Calculated properties

When GeO2 in Ama2 is calculated with DFT (r2SCAN), the vibrational free energy (50 K) is 79 meV/atom, the vibrational free energy (100 K) is 77 meV/atom, the vibrational free energy (200 K) is 67 meV/atom, the vibrational free energy (298 K) is 50 meV/atom, the vibrational free energy (600 K) is -34 meV/atom and the vibrational free energy (1000 K) is -199 meV/atom.
When ilmenite-type MgSnO3 in R-3 is calculated with DFT (r2SCAN), the mean on site force constant (Mg) is 151 N/m, the mean on site force constant (Sn) is 446 N/m and the mean on site force constant (O) is 220 N/m.
When mobile holes (h⁺) in B6 Ba2 Ca1 O12 in R-3c, no. 167 is calculated with r2SCAN+SOC, the Seebeck coefficient at 600 K (doping 1e+18 per cm³) is 764 μV/K, the Seebeck coefficient at 600 K (doping 1e+19 per cm³) is 566 μV/K, the Seebeck coefficient at 600 K (doping 1e+20 per cm³) is 367 μV/K and the Seebeck coefficient at 600 K (doping 1e+21 per cm³) is 164 μV/K.
When C6H4Cl2N2Ni in Pnma, no. 62 is calculated with r2SCAN+rVV10 and HSE06, the strongest infrared line is 235 cm-1, the strongest infrared line's intensity is 151 km/mol, the total infrared intensity is 1024 km/mol and the highest polar longitudinal frequency is 3219 cm-1.
When Cs3ZnH5 in I4/mcm is calculated with DFT (r2SCAN), the highest polar longitudinal frequency is 1464 cm-1.
We ran r2SCAN+SOC on mobile holes (h⁺) in barium tungstate in P21/c, no. 14 (remark: The holes are so heavy that they may hop rather than move in bands, which the calculation assumes) and found that its Seebeck coefficient at 900 K (doping 1e+18 per cm³) is 821 μV/K, its Seebeck coefficient at 900 K (doping 1e+19 per cm³) is 622 μV/K, its Seebeck coefficient at 900 K (doping 1e+20 per cm³) is 424 μV/K and its Seebeck coefficient at 900 K (doping 1e+21 per cm³) is 229 μV/K.
We ran PBEsol+SOC on Mo1 V1 W1 in I4mm, no. 107 and found that its resistivity at 300 K (a) is 3.9 μΩ cm and its resistivity at 300 K (c) is 5.0 μΩ cm.
We ran r2SCAN+rVV10 on Mo3 S6 Se2 W1 in P-6m2, no. 187 (absolute temperature 600 K) and found that its median speed (heat carriers along the worst direction) is 1.5 km/s and its median lifetime (heat carriers along the worst direction) is 41 ps.
When the Nb 3d core level of InNbO4 in P2/c (reference: niobium, in space group 229) is calculated with DFT (r2SCAN), the binding energy from the valence band top is 204.60 eV, the binding energy shift is 2.30 eV, the initial state part of the shift is 0.50 eV and the screening part of the shift is 1.81 eV.
When monazite lanthanum phosphate is calculated with DFT (r2SCAN) (remark: without LO-TO splitting), the highest zone-center phonon is 1085 cm⁻¹. Experimentally, it has a highest zone-centre phonon of 1092 cm⁻¹ (powder, 295 K, infrared absorption).
When Hg1 In4 P4 S1 in R3m, no. 160 (absolute temperature 600 K) is calculated with r2SCAN+rVV10, the lattice thermal conductivity within one 100 nm grain (a) is 2.3 W/(m K), the lattice thermal conductivity within one 100 nm grain (b) is 2.3 W/(m K) and the lattice thermal conductivity within one 100 nm grain (c) is 0.56 W/(m K).
We ran r2SCAN+rVV10 on ordered BaTe0.25S0.75 in Cmmm, no. 65 (absolute temperature 600 K) and found that its median free path (heat carriers) is 26 nm, its median speed (heat carriers) is 1.8 km/s and its median lifetime (heat carriers) is 12 ps.
When Ca6 Ni5 O15 in P21, no. 4 is calculated with r2SCAN+U and HSE06, the largest shear thickness coupling k2 is 0.5 %, the largest clamped film e31f is 0.26 C/m² and the largest harvesting figure is 0.64 GPa.
When Gd2OSe2 in Pnma is calculated with DFT (r2SCAN), the isochoric specific heat at 298 K is 0.236 J/(g K).
We ran r2SCAN+rVV10 on LaSe2 in P21/c and found that its volume is 26.0 Å³ per atom.
We ran HSE06+SOC on Al1 Ba2 Te4 in P21/m, no. 11 and found that its undoped Seebeck coefficient (300 K) is 19 μV/K, its undoped Seebeck coefficient (600 K) is 1 μV/K and its undoped Seebeck coefficient (900 K) is 1 μV/K.